Calculated properties

Formula & Space group & Method & Atomic volume [A^3/atom] & experiment \\
\hline
BeSnP2 & I-42d & r²SCAN & 19.9 & - \\
ordered Mg0.25Zn0.75Se & P-43m & r2SCAN+rVV10 & 23.3 & - \\
double perovskite strontium aluminum niobate & - & r2SCAN+rVV10 & 11.7 & - \\
smithite (AgAsS2) & - & r²SCAN & 21.5 & volume 20.81 Å³/atom (diffraction) \\
chalcopyrite BeGeP2 & - & optB86b-vdW & 17.5 & - \\
CoPdAs4 & P2/m & r²SCAN & 17.1 & - \\
NaSn4S8 & C2/m & r2SCAN+rVV10 & 24.6 & - \\
CaPtSi3 & I4mm & r²SCAN & 17.6 & - \\
TaAs6O12 & R-3 & r²SCAN & 15.2 & - \\
Na10SrSn12 & I-43m & r2SCAN+rVV10 & 30.5 & volume 30.69 Å³/atom (293 K, diffraction) \\
RbCr3S5 & C2/m & r²SCAN & 19.6 & - \\
Nd2Rh3Al9 & Cmcm & PBEsol & 16.9 & - \\